* NbZrN2 [P4/nmm, tetragonal]: GGA-PBE electronic DOS in a window of about ±0.2 eV centered on the Fermi energy 0.372 states/eV per atom
* In [I4/mmm], at 1 GPa: GGA-PBE electronic DOS in a window of about ±0.2 eV centered on the Fermi energy 0.462 states/eV per atom, mean Fermi velocity ⟨vF⟩ 14.61 10⁵ m/s, isotropically averaged Drude plasma energy 10.29 eV, in-plane Drude plasma frequency 10.41 eV, unscreened plasma frequency along c 10.04 eV, ρ × λ (directional average) 7.306 10⁻¹⁶ Ω m² [measured: In (I4/mmm) at ambient pressure: plasma energy = 10.9 eV (unrestricted Drude plus two-Lorentz fit)]
* beta-LiPb [Pm-3m]: GGA-PBEsol electronic DOS in a window of about ±0.2 eV centered on the Fermi energy 0.335 states/eV per atom, mean Fermi velocity ⟨vF⟩ 14.26 10⁵ m/s, Hill-averaged shear modulus GH 14.41 GPa, E_Hill 38.16 GPa, c11 50.84 GPa, c12 28.85 GPa
* AgLi [I41/amd]: optB88-vdW electronic DOS in a window of about ±0.2 eV centered on the Fermi energy 0.327 states/eV per atom, mean Fermi velocity ⟨vF⟩ 8.601 10⁵ m/s
* rock-salt CdO, at 4 GPa: GGA-PBE electronic DOS in a window of about ±0.2 eV centered on the Fermi energy 0.035 states/eV per atom
* α-Ta2C, -3.6% biaxial strain in the (0001) plane: RPBE electronic DOS in a window of about ±0.2 eV centered on the Fermi energy 0.219 states/eV per atom, ΔE vs. the undeformed cell 67.38 meV atom⁻¹, avg. in-plane stress (+ = tension) -22.30 GPa
* rock-salt ScSb [Fm-3m], at 6 GPa: DFT-LDA electronic DOS in a window of about ±0.2 eV centered on the Fermi energy 0.181 states/eV per atom, mean Fermi velocity ⟨vF⟩ 7.424 10⁵ m/s
* YRu2P2 [I4/mmm, tetragonal], on the lattice of YRu2Ge2: DFT-LDA electronic DOS in a window of about ±0.2 eV centered on the Fermi energy 0.394 states/eV per atom
* CuS2 [Pnnm, orthorhombic]: DFT-LDA electronic DOS in a window of about ±0.2 eV centered on the Fermi energy 0.398 states/eV per atom
* ZrMoN2 [P-6m2, hexagonal]: r²SCAN electronic DOS in a window of about ±0.2 eV centered on the Fermi energy 0.351 states/eV per atom, mean Fermi velocity ⟨vF⟩ 2.547 10⁵ m/s, Hill-averaged shear modulus GH 143.7 GPa, E_Hill 370.6 GPa, c11 498.5 GPa, c12 184.1 GPa
* OsB2 [P63/mmc, hexagonal]: r²SCAN electronic DOS in a window of about ±0.2 eV centered on the Fermi energy 0.308 states/eV per atom
* TaVC2 [R3m, rhombohedral]: r²SCAN electronic DOS in a window of about ±0.2 eV centered on the Fermi energy 0.498 states/eV per atom, mean Fermi velocity ⟨vF⟩ 3.748 10⁵ m/s
* MoRuRhAl [P4mm, tetragonal], on the lattice of NbRuRhAl: r2SCAN+rVV10 electronic DOS in a window of about ±0.2 eV centered on the Fermi energy 0.773 states/eV per atom, mean Fermi velocity ⟨vF⟩ 3.649 10⁵ m/s
* TaAs [P-62m, hexagonal]: r²SCAN electronic DOS in a window of about ±0.2 eV centered on the Fermi energy 0.337 states/eV per atom, isotropically averaged Drude plasma energy 2.440 eV, in-plane Drude plasma frequency 2.524 eV, unscreened plasma frequency along c 2.262 eV, ρ × λ (directional average) 28.84 10⁻¹⁶ Ω m², ab-plane ρ × λ 26.21 10⁻¹⁶ Ω m²
* RhO2 [P42/mnm]: r²SCAN electronic DOS in a window of about ±0.2 eV centered on the Fermi energy 0.604 states/eV per atom, isotropically averaged Drude plasma energy 3.692 eV, in-plane Drude plasma frequency 3.859 eV, unscreened plasma frequency along c 3.333 eV, ρ × λ (directional average) 11.15 10⁻¹⁶ Ω m², ab-plane ρ × λ 10.74 10⁻¹⁶ Ω m²
* C11b Hf2Cu: GGA-PBEsol electronic DOS in a window of about ±0.2 eV centered on the Fermi energy 0.498 states/eV per atom, mean Fermi velocity ⟨vF⟩ 4.162 10⁵ m/s, isotropically averaged Drude plasma energy 3.706 eV, in-plane Drude plasma frequency 3.896 eV, unscreened plasma frequency along c 3.291 eV, ρ × λ (directional average) 17.15 10⁻¹⁶ Ω m²